{"compound": "Ba2 Rh1", "space_group": "P6₃mc", "method": "PBEsol", "N(E) within ~0.2 eV of E_F [states/eV per atom]": 0.668, "isotropic shear modulus μ (Hill approximation) [GPa]": 5.95, "E_Hill [GPa]": 15.42, "single-crystal elastic constant C11 [GPa]": 30.55, "single-crystal elastic constant C12 [GPa]": 13.22, "single-crystal elastic constant C13 [GPa]": 6.79}
{"compound": "Pb1 Y1 Zr1", "space_group": "P4/nmm", "method": "LDA", "N(E) within ~0.2 eV of E_F [states/eV per atom]": 0.833}
{"compound": "W", "space_group": "Pm3̄n", "system": "+1.5% biaxial strain in the (001) plane, other dimensions held", "method": "mBEEF", "N(E) within ~0.2 eV of E_F [states/eV per atom]": 0.302, "elastic strain energy [meV/atom]": 16.71, "⟨σ_∥⟩ (tension positive) [GPa]": 11.29}
{"compound": "Co1 Ni1 Si2 Zr1", "space_group": "I4̄m2", "system": "+1% uniaxial strain along [001]", "method": "LDA", "N(E) within ~0.2 eV of E_F [states/eV per atom]": 0.693, "spin polarization near the Fermi level [%]": 4.96, "highest spin moment of any atom [Bohr magnetons]": 0.452}
{"compound": "Ir1 Pt1 V1 W1", "space_group": "Pmmm", "method": "PBEsol", "N(E) within ~0.2 eV of E_F [states/eV per atom]": 0.530, "average band velocity magnitude at E_F [10⁵ m/s]": 5.700, "isotropic shear modulus μ (Hill approximation) [GPa]": 182.0, "E_Hill [GPa]": 458.8, "Drude ħω_p (rms average over x, y and z) [eV]": 6.145, "ρ_0λ averaged over transport directions [10⁻¹⁶ Ω m²]": 8.595}
{"compound": "In1 Nb3 Zn2", "space_group": "P4/mmm", "method": "PBEsol", "N(E) within ~0.2 eV of E_F [states/eV per atom]": 0.494}
{"compound": "Ta2Al3In", "space_group": "Fmmm", "method": "r2SCAN+SOC", "N(E) within ~0.2 eV of E_F [states/eV per atom]": 0.531}
{"compound": "Ag1 Au1 Pd1", "space_group": "I4mm", "method": "optB88-vdW", "N(E) within ~0.2 eV of E_F [states/eV per atom]": 0.404, "average band velocity magnitude at E_F [10⁵ m/s]": 7.790, "Drude ħω_p (rms average over x, y and z) [eV]": 6.788, "ab-plane unscreened plasma frequency [eV]": 6.972, "ħω_p,c [eV]": 6.404, "ρ_0λ averaged over transport directions [10⁻¹⁶ Ω m²]": 9.770}
{"compound": "Fe2 Ni3 Pd1", "space_group": "P4/mmm", "method": "LDA", "N(E) within ~0.2 eV of E_F [states/eV per atom]": 0.942, "spin polarization near the Fermi level [%]": -51.12, "highest spin moment of any atom [Bohr magnetons]": 2.550}
{"compound": "Al1 B3 Bi2 P2", "space_group": "Cmm2", "method": "WC", "N(E) within ~0.2 eV of E_F [states/eV per atom]": 0.316}
{"compound": "Ag1 Sn2", "space_group": "Fm3̄m", "method": "OFR2", "remark": "doubtful", "N(E) within ~0.2 eV of E_F [states/eV per atom]": 0.514, "average band velocity magnitude at E_F [10⁵ m/s]": 10.45}
{"compound": "Al1 Zn2", "space_group": "Fm3̄m", "method": "r2SCAN", "N(E) within ~0.2 eV of E_F [states/eV per atom]": 0.312, "average band velocity magnitude at E_F [10⁵ m/s]": 12.82, "Drude ħω_p (rms average over x, y and z) [eV]": 8.899, "ρ_0λ averaged over transport directions [10⁻¹⁶ Ω m²]": 8.244}
{"compound": "Sn1 Te4 Zn3", "space_group": "P4̄3m", "method": "BLYP", "N(E) within ~0.2 eV of E_F [states/eV per atom]": 0.209}
{"compound": "V2WB6", "space_group": "R-3m", "method": "LDA (VWN)", "N(E) within ~0.2 eV of E_F [states/eV per atom]": 0.470}
{"compound": "Se1 Te5 Zr3", "space_group": "R3", "system": "on the lattice of Pt3Te5Se", "method": "BEEF-vdW", "N(E) within ~0.2 eV of E_F [states/eV per atom]": 0.372}
{"compound": "rhombohedral LaFeO₃", "space_group": "R3̄c", "method": "vdW-DF-C09", "N(E) within ~0.2 eV of E_F [states/eV per atom]": 0.639, "spin polarization near the Fermi level [%]": -49.76, "highest spin moment of any atom [Bohr magnetons]": 3.028, "expt.": "LaFeO3 (Pnma): ordered moment 4 μB (for Fe, 290 K, neutron powder diffraction)"}
{"compound": "Fe1 Mo1 V2", "space_group": "Fm3̄m", "method": "r2SCAN", "N(E) within ~0.2 eV of E_F [states/eV per atom]": 0.391}
{"compound": "Cu1 In1 Sn1", "space_group": "P4/nmm", "method": "LDA", "N(E) within ~0.2 eV of E_F [states/eV per atom]": 0.383}
{"compound": "Cl4 Pd1", "space_group": "I4₁md", "method": "PBEsol", "N(E) within ~0.2 eV of E_F [states/eV per atom]": 0.812}
{"compound": "D022 NbAl₃", "system": "-0.5% uniaxial strain along [100]", "method": "PBEsol", "N(E) within ~0.2 eV of E_F [states/eV per atom]": 0.163, "average band velocity magnitude at E_F [10⁵ m/s]": 2.919, "elastic strain energy [meV/atom]": 0.261, "uniaxial normal stress (compression negative) [GPa]": -1.082}
{"compound": "Ag1 In3 La2", "space_group": "P3m1", "system": "at 6 GPa", "method": "HISS", "N(E) within ~0.2 eV of E_F [states/eV per atom]": 0.124}
{"compound": "Ta2WTi", "space_group": "F-43m", "method": "r2SCAN", "N(E) within ~0.2 eV of E_F [states/eV per atom]": 1.363, "average band velocity magnitude at E_F [10⁵ m/s]": 4.879, "isotropic shear modulus μ (Hill approximation) [GPa]": 57.94, "E_Hill [GPa]": 158.7, "single-crystal elastic constant C11 [GPa]": 266.4, "single-crystal elastic constant C12 [GPa]": 170.0}
{"compound": "Ag1 Ca1 Pd1", "space_group": "Imma", "system": "on the lattice of CaPdCu", "method": "optB88-vdW", "N(E) within ~0.2 eV of E_F [states/eV per atom]": 0.301}
{"compound": "Ge1 Sn1", "space_group": "P6̄m2", "system": "+1.5% uniaxial strain along [0001]", "method": "HSE06", "N(E) within ~0.2 eV of E_F [states/eV per atom]": 0.011}